Calculated properties

Crystal, Symmetry, Case, Theory, Result, measured
Mg2Si, Fm-3m, -, HSE06@PBE, calculated Eg^dir 2.551 eV, "smallest direct gap = 2.17 eV (roughly, at 77 K, by reflectivity)"
rhombohedral CdZnS2, R3m, -, PET-OMat-S+D3(BJ) (machine-learned potential), cell volume per atom 22.2 A^3/atom, -
WZ GaAs, -, +2.4% [0001] uniaxial strain, PBEsol, cell volume per atom 23.0 A^3/atom, unstrained GaAs (F-43m): volume = 22.59 Å³/atom (diffraction)
ScMg, Pm-3m, on the lattice of CeMg, PET-OMat-S (machine-learned potential), G_VRH 15.88 GPa; Hill Young's modulus EH 39.30 GPa; C11 31.33 GPa; C12 21.76 GPa; C44 33.34 GPa; VRH Poisson's ratio 0.237, -
trigonal InGaPSb, P3m1, "(0001) biaxial strain, ε = +1.2%", MACE-MPA-0+D3(BJ) (machine-learned potential), softest optical mode frequency at q = 0 (negative if unstable) 50.66 cm⁻¹, -
Heusler LaAg2In, -, "(110) biaxial strain, ε = -1.5%", PBEsol, cell volume per atom 22.1 A^3/atom, unstrained LaAg2In (Fm-3m): volume = 22.90 Å³/atom (diffraction)
tetragonal ThGeO4, I41/a, -, PBEsol, calculated E_gap 4.07 eV, -
Tl3AsSe3, R3m, +2% biaxial strain in the (10-10) plane, PBE, strain-induced change in total energy 0.876 meV per atom; mean in-plane stress (negative in compression) 0.219 GPa, -